First-principles data

At the SOGGA level, tetragonal Pd<sub>3</sub>Co [No. 123] (+2% (001) biaxial strain, out-of-plane dimension fixed) shows a D(E) averaged from about 0.2 eV below to about 0.2 eV above E<sub>F</sub> of 1.075 states/eV per atom, a mean Fermi speed of 3.361 10⁵ m/s, a spin polarization around the Fermi energy of -58.09 %, a maximum site-projected spin moment of 2.072 Bohr magnetons and a mean in-plane stress σ<sub>∥</sub> (positive = tensile) of 8.123 GPa. In the lab, unstrained Pd3Co (alloy, Fm-3m) shows an ordered moment of 2 μB (for Co, neutron diffuse scattering).
According to GGA-PBEsol, tetragonal AlPd<sub>2</sub>Ta [No. 123] (+2% (001) biaxial strain, out-of-plane dimension fixed) has a D(E) averaged from about 0.2 eV below to about 0.2 eV above E<sub>F</sub> of 0.636 states/eV per atom, a mean Fermi speed of 5.225 10⁵ m/s, a strain energy of 15.05 meV atom⁻¹ and a mean in-plane stress σ<sub>∥</sub> (positive = tensile) of 7.715 GPa.
At the r²SCAN level, cubic InPdCuY [No. 216] shows a D(E) averaged from about 0.2 eV below to about 0.2 eV above E<sub>F</sub> of 0.546 states/eV per atom, a mean Fermi speed of 5.874 10⁵ m/s, a directionally averaged bare plasma frequency of 5.345 eV and a direction-averaged ρλ of 11.09 10⁻¹⁶ Ω m².
At the HSE level, FeMn3B2 [Fmm2] shows a D(E) averaged from about 0.2 eV below to about 0.2 eV above E<sub>F</sub> of 0.485 states/eV per atom.
At the HSE level, cubic AlZr<sub>3</sub>C [No. 221] (lattice fixed to that of Ti<sub>3</sub>AlC) shows a D(E) averaged from about 0.2 eV below to about 0.2 eV above E<sub>F</sub> of 0.234 states/eV per atom.
According to r2SCAN+D3(BJ)-ATM, hexagonal Sc<sub>2</sub>AsTe [No. 194] (-3% (0001) biaxial strain, out-of-plane dimension fixed) has a D(E) averaged from about 0.2 eV below to about 0.2 eV above E<sub>F</sub> of 0.481 states/eV per atom, a strain energy of 25.16 meV atom⁻¹ and a mean in-plane stress σ<sub>∥</sub> (positive = tensile) of -6.391 GPa.
According to HSE, Al3Ti3In2 [Amm2] (on the lattice of Mg3Ti3In2) (remark: doubtful: the cells may be in different spin or electronic states, so their differences needn't come from the stated change) has a D(E) averaged from about 0.2 eV below to about 0.2 eV above E<sub>F</sub> of 0.488 states/eV per atom, a spin polarization around the Fermi energy of -29.27 % and a maximum site-projected spin moment of 1.063 Bohr magnetons.
At the WC level, tetragonal TaSi [No. 141] (lattice fixed to that of TaAl) shows a D(E) averaged from about 0.2 eV below to about 0.2 eV above E<sub>F</sub> of 0.776 states/eV per atom and a mean Fermi speed of 4.271 10⁵ m/s.
At the HSE level, cubic ZnCoRuHf [No. 216] (lattice fixed to that of HfRuCoAl) shows a D(E) averaged from about 0.2 eV below to about 0.2 eV above E<sub>F</sub> of 0.846 states/eV per atom, a spin polarization around the Fermi energy of -79.64 % and a maximum site-projected spin moment of 1.568 Bohr magnetons.
At the r2SCAN-L level, MgSc3O [Pm-3m] (+1.5% shear strain between [110] and [001]) shows a D(E) averaged from about 0.2 eV below to about 0.2 eV above E<sub>F</sub> of 0.544 states/eV per atom, a strain energy of 0.999 meV atom⁻¹ and a τ of 1.177 GPa.
At the MS-B86bl level, tetragonal Ru<sub>2</sub>YLuSi<sub>2</sub> [No. 99] shows a D(E) averaged from about 0.2 eV below to about 0.2 eV above E<sub>F</sub> of 0.566 states/eV per atom.
At the DFT-LDA level, cubic Ni<sub>4</sub>CdSc [No. 216] shows a D(E) averaged from about 0.2 eV below to about 0.2 eV above E<sub>F</sub> of 0.643 states/eV per atom.
According to r²SCAN, monoclinic Nb<sub>5</sub>Ta [No. 12] has a D(E) averaged from about 0.2 eV below to about 0.2 eV above E<sub>F</sub> of 1.371 states/eV per atom.
At the HSEsol level, rhombohedral Cd<sub>2</sub>Ir<sub>3</sub>Zr<sub>2</sub> [No. 166] (under uniaxial strain of +2.4% in the [1-100] direction, other dimensions fixed) shows a D(E) averaged from about 0.2 eV below to about 0.2 eV above E<sub>F</sub> of 0.396 states/eV per atom, a strain energy of 8.711 meV atom⁻¹ and a uniaxial tensile stress (negative in compression) of 6.048 GPa.
At the SCAN level, Sc2TeSe [R3m] shows a D(E) averaged from about 0.2 eV below to about 0.2 eV above E<sub>F</sub> of 0.262 states/eV per atom, a mean Fermi speed of 2.558 10⁵ m/s and an energy per atom referenced to the P63/mmc structure of 36.58 meV atom⁻¹.
At the DFT-LDA level, gamma2′-AuCd (lattice fixed to that of ZrAu) shows a D(E) averaged from about 0.2 eV below to about 0.2 eV above E<sub>F</sub> of 0.309 states/eV per atom and a mean Fermi speed of 11.74 10⁵ m/s.
According to PBEsol+SOC, trigonal AlIn<sub>2</sub>P<sub>2</sub>As [No. 164] has a D(E) averaged from about 0.2 eV below to about 0.2 eV above E<sub>F</sub> of 0.436 states/eV per atom.
According to TM, rhombohedral PtIr [No. 166] has a D(E) averaged from about 0.2 eV below to about 0.2 eV above E<sub>F</sub> of 1.306 states/eV per atom, a mean Fermi speed of 4.895 10⁵ m/s, a directionally averaged bare plasma frequency of 8.484 eV, a basal-plane Drude plasma energy ħω_p of 8.249 eV, a c-axis Drude plasma frequency of 8.937 eV and a direction-averaged ρλ of 4.246 10⁻¹⁶ Ω m².
According to GGA-PBEsol, cubic PtRhMnSc [No. 216] has a D(E) averaged from about 0.2 eV below to about 0.2 eV above E<sub>F</sub> of 0.451 states/eV per atom, a mean Fermi speed of 4.304 10⁵ m/s, a spin polarization around the Fermi energy of -30.35 %, an elastic constant C<sub>11</sub> of 161.9 GPa, an elastic constant C<sub>12</sub> of 173.9 GPa and an elastic constant C<sub>44</sub> of 89.05 GPa.
At the AM05 level, trigonal Au<sub>2</sub>HfYGe<sub>2</sub> [No. 164] shows a D(E) averaged from about 0.2 eV below to about 0.2 eV above E<sub>F</sub> of 0.534 states/eV per atom.
At the DFT-LDA level, orthorhombic In<sub>2</sub>Ir<sub>2</sub>B [No. 71] shows a D(E) averaged from about 0.2 eV below to about 0.2 eV above E<sub>F</sub> of 0.314 states/eV per atom.
At the DFT-LDA level, orthorhombic SnVTa [No. 74] shows a D(E) averaged from about 0.2 eV below to about 0.2 eV above E<sub>F</sub> of 0.758 states/eV per atom.
According to LDA (VWN), HfRhPtSi [I-4m2] (on the lattice of HfRhPtAl) has a D(E) averaged from about 0.2 eV below to about 0.2 eV above E<sub>F</sub> of 0.943 states/eV per atom and a mean Fermi speed of 2.293 10⁵ m/s.
According to r2SCAN+rVV10, body-centered cubic vanadium (+0.75% strain applied along the [111] axis) (remark: doubtful: the average over energy may be far from the value at the Fermi level itself, and can even change the other way) has a D(E) averaged from about 0.2 eV below to about 0.2 eV above E<sub>F</sub> of 1.679 states/eV per atom.